First-principles data

We ran DFT (LDA) on ordered Mg0.5Cd0.5Te (No. 26) and found that its calculated smallest direct gap is 1.587 eV. We ran DFT (LDA) on Li3AgI4 (No. 121) and found that its calculated smallest direct gap is 3.192 eV. We ran DFT-PBEsol on CaCo2Ge2 (No. 139) (remark: without LO-TO splitting) and found that its highest zone-center phonon frequency is 308 cm-1. We ran PET-OMAD-S (machine-learned potential) on AuCu I (+2% uniaxial strain along [100]) and found that its energy relative to the unstrained cell is 1.166 meV/atom and its uniaxial stress, positive in tension is 1.164 GPa. We ran EAM (force field) on NiAu4Ag (No. 123) (+4.5% shear strain between [100] and [001]) and found that its energy relative to the unstrained cell is 5.128 meV/atom and its shear stress is 2.284 GPa. We ran DFT-HSE06 on TlSbF4 (C2) (-1% biaxial strain in the (001) plane) (remark: without LO-TO splitting) and found that its highest zone-center phonon frequency is 526 cm-1. When ordered Sn0.125Si0.875 (No. 121) (-1% biaxial strain in the (001) plane) is calculated with MACE-MPA-0 (machine-learned potential), the volume is 22.0 Å³/atom. When Sn3Si2Ge (No. 44) (-1.5% biaxial strain in the (001) plane) is calculated with DFT (LDA), the lowest optical phonon at the zone centre (negative if imaginary) is 62.29 cm⁻¹. When MgHf2Pd3 (No. 123) is calculated with DFT-PBEsol, the volume is 17.2 Å³/atom. We ran WC on K2SrSnS4 (No. 121) (-3% biaxial strain in the (001) plane) and found that its energy relative to the unstrained cell is 8.705 meV/atom and its mean in-plane stress, positive in tension is -1.794 GPa. We ran PET-MAD-S 1.6 (machine-learned potential) on GePb2Si2C4Sn (No. 1) (+1% uniaxial strain along [001], other dimensions held) and found that its energy relative to the unstrained cell is 1.167 meV/atom and its uniaxial stress, positive in tension is 2.264 GPa. We ran PBEsol+SOC on CaPtAs (No. 187) (on the lattice of LaPtAs) and found that its density of states within about 0.2 eV of the Fermi level is 0.455 states/eV per atom and its mean Fermi velocity is 5.896 10⁵ m/s. We ran DFT-r2SCAN on Ag3Tl2BiO6 (No. 12) (-0.8% biaxial strain in the (100) plane) and found that its calculated band gap is 1.39 eV. We ran EAM (force field) on NiAl5 (C2/m) (remark: without LO-TO splitting) and found that its highest zone-center phonon frequency is 315 cm-1. We ran DFT-PBEsol on LiCaYF6 (P3) and found that its shear modulus (Hill average) is 42.01 GPa, its Young's modulus (Hill average) is 108.0 GPa, its elastic constant C11 is 120.0 GPa, its elastic constant C12 is 54.90 GPa and its elastic constant C13 is 63.39 GPa. When Al2SnTe (No. 122) is calculated with DSH, the calculated band gap is 1.67 eV. We ran DFT-PBEsol on Ca4Pd4ZnAg (No. 12) (remark: without LO-TO splitting) and found that its highest zone-center phonon frequency is 227 cm-1. When Si2CGe (No. 115) (at 2.5 GPa) is calculated with r²SCAN+D3(BJ)-ATM, the density of states within about 0.2 eV of the Fermi level is 0.137 states/eV per atom. When MgCdSSe (No. 156) (+3% biaxial strain in the (0001) plane) is calculated with DFT (LDA), the volume is 25.9 Å³/atom. We ran DFT-PBEsol on B19 TiPt (No. 51) (+3% uniaxial strain along [001]) and found that its volume is 15.3 Å³/atom. In experiments on unstrained TiPt (Pm-3m), the volume is 16.26 Å³/atom (diffraction). We ran DFT-PBEsol on MgCu2ZnGa2 (No. 164) and found that its calculated band gap is 0.00 eV. When SrTiPt (No. 129) is calculated with DFT-HSE06, the density of states within about 0.2 eV of the Fermi level is 0.743 states/eV per atom, the shear modulus (Hill average) is 23.65 GPa, the Young's modulus (Hill average) is 60.59 GPa, the elastic constant C11 is 117.0 GPa, the elastic constant C12 is 46.94 GPa and the elastic constant C13 is 34.79 GPa. We ran M06-SX on Sr3Sc2O6 (No. 139) (+2.4% biaxial strain in the (001) plane) and found that its calculated band gap is 4.15 eV. When ordered Si0.25Ge0.75 (No. 122) is calculated with PET-OMAD-S (machine-learned potential) (remark: without LO-TO splitting), the highest zone-center phonon frequency is 388 cm-1. We ran rVV10 on HfZrTiSe6 (No. 8) and found that its calculated band gap is 0.00 eV. When V6N (P-31m) is calculated with r²SCAN-L, the volume is 12.5 Å³/atom. We ran DFT-r2SCAN on SnHfO3 (No. 160) (-1.5% biaxial strain in the (0001) plane) and found that its energy relative to the unstrained cell is 6.190 meV/atom and its mean in-plane stress, positive in tension is -4.639 GPa. When Na2TlInF6 (No. 146) (+3% shear strain between [0001] and [11-20]) is calculated with DFT-r2SCAN, the calculated band gap is 4.44 eV. When La2MnFeO6 (No. 148) is calculated with HISS, the net magnetic moment is 0.70 μB/atom. When Ti3MoC2N2 (No. 65) is calculated with r²SCAN-L, the calculated band gap is 0.00 eV. We ran DFT-HSE06 on SrCu3Ag2 (No. 44) and found that its bulk modulus is 56 GPa. When Na2BiH (No. 107) is calculated with DFT-PBEsol (remark: doubtful: two programs disagree under PBEsol), the lowest optical phonon at the zone centre (negative if imaginary) is 65.12 cm⁻¹.